CuGaTe₂ (Cm, No. 8); DFT-PBEsol; volume per atom 26.9 Å^3/atom
GeSi₂C₃ (Cm, No. 8), +1% (001) biaxial strain; DFT-PBEsol; volume per atom 11.4 Å^3/atom
Ti₂PdNiZn₂In₂ (P-4m2, No. 115); HISS; volume per atom 15.6 Å^3/atom
Zr₆Zn₂AlIn₃ (I4mm, No. 107); PET-OMAD-S (machine-learned potential); volume per atom 19.6 Å^3/atom
ZnTe (F-43m); TM; volume per atom 27.9 Å^3/atom; vs lab value: volume = 28.22 Å³/atom (diffraction)
SnSi₇ (R3, No. 146), +3% (0001) biaxial strain; GFN1-xTB (tight binding); volume per atom 21.4 Å^3/atom
AgCd₂InS₄ (I-42m, No. 121); hybrid DFT (HSE06); volume per atom 25.2 Å^3/atom
Cu4SiGeTe6 (Cm); DFT-PBEsol; volume per atom 25.8 Å^3/atom
In₄Au₄BiSb₃ (P-43m, No. 215); DFT-PBEsol; volume per atom 25.0 Å^3/atom
SnSe2 (Pa-3); MACE-MPA-0 (machine-learned potential); volume per atom 30.3 Å^3/atom; vs lab value: SnSe2 (P-3m1): volume = 25.64 Å³/atom (diffraction)
TiNbPd4 (Cmmm); DFT (r2SCAN); volume per atom 15.6 Å^3/atom
Ba4Cd (P-1); MACE-MPA-0 (machine-learned potential); volume per atom 52.6 Å^3/atom
MgSiO3 (Ibam); DFT (r2SCAN); volume per atom 14.0 Å^3/atom; vs lab value: MgSiO3 (Pbca): volume = 10.41 Å³/atom (diffraction)
K₂NbAsO₆ (Fm-3m, No. 225); DFT-PBEsol; volume per atom 11.4 Å^3/atom
ZrAl3 (Pm-3m), at 12 GPa; DFT (LDA); volume per atom 15.1 Å^3/atom; vs lab value: ZrAl3 (I4/mmm) at ambient pressure: volume = 17.28 Å³/atom (diffraction)
LuH₂I (R-3m, No. 166); HSE06+D3(BJ); volume per atom 15.9 Å^3/atom
Ga₃AlN₃P (P3m1, No. 156); SG4; volume per atom 13.1 Å^3/atom
Mg₂SnS₃O (Cm, No. 8); hybrid DFT (HSE06); volume per atom 21.4 Å^3/atom
Ba₂IrCu (R3m, No. 160); optB88-vdW; volume per atom 35.0 Å^3/atom
TiPtO₄ (I4₁md, No. 109); hybrid DFT (HSE06); volume per atom 10.6 Å^3/atom
In₂Al₃N₅ (I-4m2, No. 119); PET-OMAD-S (machine-learned potential); volume per atom 12.3 Å^3/atom
BaSrPb₄Te₆ (C2/m, No. 12), -1.2% axial strain in the [010] direction; rev-vdW-DF2; volume per atom 37.4 Å^3/atom
NiAg₃ (I4/mmm, No. 139); DFT (LDA); volume per atom 14.5 Å^3/atom
Ba₂AlTaO₆ (Fm-3m, No. 225), pressurized to 15 GPa; rSCAN; volume per atom 11.8 Å^3/atom